First-principles data

1. L10 AuCu (P4/mmm), substitutional Ag impurity at the Cu site, 25% Ag: AM05 density of states within about 0.4 eV of the Fermi energy 0.279 states/eV per atom
2. rock-salt HfN, neutral Hf monovacancy, 54-atom cell: optB88-vdW (remark: doubtful) density of states within about 0.4 eV of the Fermi energy 0.245 states/eV per atom
3. ScAlGa2N4 (R3m), under +0.8% of biaxial strain in the (0001) plane: GGA-PBE cell length a 3.068 angstrom, unit cell dimension c 29.51 angstrom
4. TiSi (Cmmm): r²SCAN cell length a 3.637 angstrom, length of lattice vector b 4.165 angstrom, unit cell dimension c 3.800 angstrom
5. MgZnO2 (R-3m), N substituting for O, 1 in 14: r²SCANh theoretical maximum gap around the Fermi energy 3.042 eV, theoretical energy separation between the highest filled and lowest empty states 0.000 eV, net spin magnetic moment per cell 1 μB, largest on-site spin moment 0.394 μB; vs measured: Mg0.5Zn0.5O (alloy): band gap = 4.5 eV (film)
6. SnZnSe2 (R3m), 2D sheet, 1 layer: PBE+D3(BJ) avg. NN distance r_NN 2.566 angstrom, vertical height h between the lowest and highest atoms 4.909 angstrom, cell length a 3.996 angstrom
7. defect chalcopyrite CdAl2Se4, neutral Al monovacancy (site 1 of 2), 35-atom cell: GGA-PBEsol (remark: doubtful) theoretical maximum gap around the Fermi energy 0.344 eV; vs measured: undoped CdAl2Se4 (I-4): band gap = 3.08 eV (13 K, optical energy gap)
8. Ga2AlPSb2 (P3m1), substitutional Ge impurity at the Sb site (next to 1 Al and 3 Ga), 1 in 8: GGA-PBEsol density of states within about 0.4 eV of the Fermi energy 0.162 states/eV per atom
9. HfSnSe2Te2 (Pm), 2D sheet, 1 layer: PBE+D3(BJ) cleavage energy 0.35 J/m²
10. MgCo4O8 (R3m), neutral Co monovacancy (4-fold site), 26-atom cell: GGA-PBEsol net spin magnetic moment per cell 11 μB, largest on-site spin moment 2.543 μB
11. TaNb2N3(010) surface (Amm2), 8.9 Å film: r²SCAN surface energy 3.29 J/m²
12. Pt3CoSi4 (P21/m): SevenNet-0 (machine-learned potential) Debye temperature derived from elastic moduli 248.5 K